Computed values

K2LaBiTe4 (P2/m); PBEsol; volume 36.9 Å³/atom
Sr3CaS2O2 (Cmmm, orthorhombic); r2SCAN+D3(BJ)-ATM; mean electronic relative permittivity 4.116; long-wavelength refractive index (mean over directions) 2.029
Zr2SSe2Te (Pm); rVV10; density of states within about 0.4 eV of the Fermi level 0.184 states/eV per atom
Fe2Pt3 (I4/mmm, tetragonal); AM05; net moment 1.39 μB/atom
NaAgGa2Te4 (I-4, tetragonal), (001)-plane biaxial strain: -2.25%; PBEsol (remark: without LO-TO splitting); top optical phonon 204 cm-1
AuCuGa2Se4 (I-4, tetragonal); CAM-B3LYP; calculated smallest direct gap 3.349 eV
SrMg2Sb2O8 (R-3, rhombohedral), at the lattice parameters of SrMg2P2O8; r²SCAN (remark: without LO-TO splitting); top optical phonon 868 cm-1
wurtzite MgTe (P63mc); PBEsol+D3(BJ); energy relative to the R3m structure 0.65 meV/atom
spinel CdAl2O4 (Fd-3m, cubic); HSE06; energy of formation -2.54 eV/atom; vs measured: formation enthalpy = -1917 kJ/mol (298 K, Kubaschewski's thermochemical tables)
ordered Sc0.875In0.125N (I4/mmm, tetragonal); r²SCAN; calculated band gap 0.62 eV
BaSrAuAg (F-43m); HSE06; lowest optical phonon at the zone centre (negative if imaginary) 42.05 cm⁻¹
TaNbVN3 (P3, trigonal); PET-OMat-S (machine-learned potential); bulk modulus 282 GPa
Be4S3O (P-43m, cubic); r²SCAN; lowest optical phonon at the zone centre (negative if imaginary) 255.4 cm⁻¹; mean electronic relative permittivity 4.793; long-wavelength refractive index (mean over directions) 2.189; birefringence (extraordinary less ordinary index) 0.000
Ga9NAs8 (P31m, trigonal), (10-10)-plane biaxial strain: +1.6%; PBEsol; energy relative to the unstrained cell 5.123 meV/atom; mean in-plane stress, positive in tension 2.431 GPa
BaMg3Se4 (Pm-3m, cubic); vdW-DF3-opt1; shear modulus (Hill average) 31.17 GPa; Young's modulus (Hill average) 78.08 GPa; Poisson's ratio (Hill average) 0.252; longitudinal speed of sound in a polycrystal 4.693 km/s; transverse speed of sound in a polycrystal 2.701 km/s; elastic Debye temperature 303.2 K
Ga7P5As2 (R3m, rhombohedral); PET-MAD-S 1.6 (machine-learned potential); volume 20.9 Å³/atom